DFT results

Zr5CuSb3 in #193
functional: r2SCAN, from the Fermi surface
mean plasma frequency: 2.86 eV

palladium ditelluride in #164
functional: r2SCAN, from the Fermi surface
mean plasma frequency: 5.73 eV
measured: plasma energy 4.5 eV (roughly, in the basal plane, at a low temperature, from the optical conductivity's spectral weight, on a single crystal)